Computed values

formula & symmetry & system & method & remark & result & measured \\
\hline
Zn2MgSrGe2 & P-3m1 & - & r2SCAN & - & density of states within about 0.2 eV of the Fermi level 0.118 states/eV per atom & - \\
Ni3Zr5 & P4/mmm & - & PBEsol & - & formation energy -0.29 eV/atom & - \\
L21-AlTiNi2 & - & - & HSE06 & - & formation energy -0.64 eV/atom & - \\
lithium peroxide (LiO) & P-6m2 & +1.5% shear, axes [0001] and [11-20] & LDA & - & energy relative to the unstrained cell 0.104 meV/atom; shear stress 0.275 GPa & - \\
In2Pd4Mg3 & P-3m1 & - & BEEF-vdW & - & volume 17.9 Å³/atom & - \\
Sc4Se3SCl4 & Fmm2 & under biaxial strain of +1% in the (001) plane & DD-RSH-CAM & - & calculated band gap 3.19 eV & - \\
AlInCaS4 & Cmcm & - & PET-MAD-S 1.6 (machine-learned potential) & - & volume 24.2 Å³/atom & - \\
AuNb2C & R-3m & under biaxial strain of +0.5% in the (10-10) plane & MACE-MPA-0 (machine-learned potential) & - & volume 15.3 Å³/atom & - \\
SnSiC & P-3m1 & - & HSE06 & - & lowest optical phonon at the zone centre (negative if imaginary) 82.10 cm⁻¹ & - \\
In4N2PAs & P3m1 & - & r2SCAN & - & volume 20.8 Å³/atom & - \\
CdGeTeO6 & P312 & - & r2SCAN & - & volume 12.0 Å³/atom & - \\
strontium telluride (SrTe) & P63/mmc & under an applied pressure of 1.5 GPa & HSE06 & - & calculated band gap 2.54 eV & SrTe (Fm-3m) at ambient pressure: smallest direct gap 3.6 eV (optical spectroscopy) \\
Ba3SrGa4Si4 & P-6m2 & -0.75% uniaxial strain along [0001] & r2SCAN & - & lowest optical phonon at the zone centre (negative if imaginary) -40.80 cm⁻¹ & - \\
SnInTlHgI4 & Cm & - & PBEsol & - & hole mass (harmonic mean over directions) 0.276 m_e; shear modulus (Hill average) 7.62 GPa; Young's modulus (Hill average) 20.02 GPa; highest zone-centre vibration of the computed cell 109.7 cm⁻¹; energy of mixing from HgTl2SnI4 and HgIn2SnI4 in the C2/m structure 0.442 meV/atom; Poisson's ratio (Hill average) 0.314 & - \\
Mo2Hf3TiC3 & P3m1 & - & MACE-MPA-0 (machine-learned potential) & - & formation energy -0.50 eV/atom & - \\
lead(IV) sulfide (PbS2) & Pnnm & - & r2SCAN50 & - & calculated smallest direct gap 3.845 eV & - \\
In2B3As2Sb3 & Imm2 & - & PET-MAD-S 1.6 (machine-learned potential) & - & elastic Debye temperature 296.4 K & - \\
AlBP2 & Pmn21 & +0.8% uniaxial strain along [001] & PBEsol & - & volume 15.6 Å³/atom & - \\
Cu2ZrY & Amm2 & - & PBEsol & - & lowest optical phonon at the zone centre (negative if imaginary) 117.1 cm⁻¹ & - \\
TlSe-type In0.5Ga0.5Se & I4/mcm & - & LDA & - & volume 23.8 Å³/atom & - \\
rocksalt thallium iodide & - & constrained to the TlAt lattice & SOGGA & - & mean electronic relative permittivity 6.398; long-wavelength refractive index (mean over directions) 2.530; birefringence (extraordinary less ordinary index) 0.000 & unstrained TlI (Cmcm): electronic permittivity 7.7 (square of refractive index, labelled sodium D line), refractive index 2.78 (at 550 nm) \\
LiNb3O8 & C2/c & - & TPSSh & - & calculated band gap 3.90 eV & LiNb3O8 (P21/c): band gap 3.89 eV (powder, optical absorption edge) \\
nickel oxide (NiO) & R-3m & -1.5% uniaxial deformation along [11-20] & rigid-ion Morse (force field) & - & volume 9.1 Å³/atom & unstrained NiO (Fm-3m): volume 9.12 Å³/atom (diffraction) \\
PtZrSe3Te & P3m1 & - & LDA (VWN) & - & calculated band gap 0.00 eV & - \\
MgZnSi2Sb4 & I-4 & - & HSE06 & - & electron effective mass 0.17 m_e & - \\
NaHgBiBr3Cl3 & P1 & - & PBEsol & - & formation energy -1.02 eV/atom & - \\
PdCa4 & Pm-3m & - & HSE06 & - & lowest optical phonon at the zone centre (negative if imaginary) 55.99 cm⁻¹ & - \\
herzenbergite (tin monosulfide) & - & under biaxial strain of -1.5% in the (001) plane & r2SCAN & without LO-TO splitting & highest zone-center phonon 297 cm-1 & - \\
Li3POSe3 & Cm & - & HSE06 & - & formation energy -1.22 eV/atom & - \\
MgCu2GeTe4 & I-42m & - & HSE06 & - & calculated smallest direct gap 1.011 eV; hole mass (harmonic mean over directions) 0.218 m_e & - \\
YTi3 & P63/mmc & - & PBEsol & - & resistivity from phonons at 300 K (in the basal plane) 61.95 μΩ cm; resistivity from phonons at 300 K (along c) 104.1 μΩ cm; electron-phonon coupling constant λ 0.555; electrons' mean free path at 300 K 3.255 nm & - \\
SnGe & C2/m & at 8 GPa & PBEsol & without LO-TO splitting & highest zone-center phonon 307 cm-1 & - \\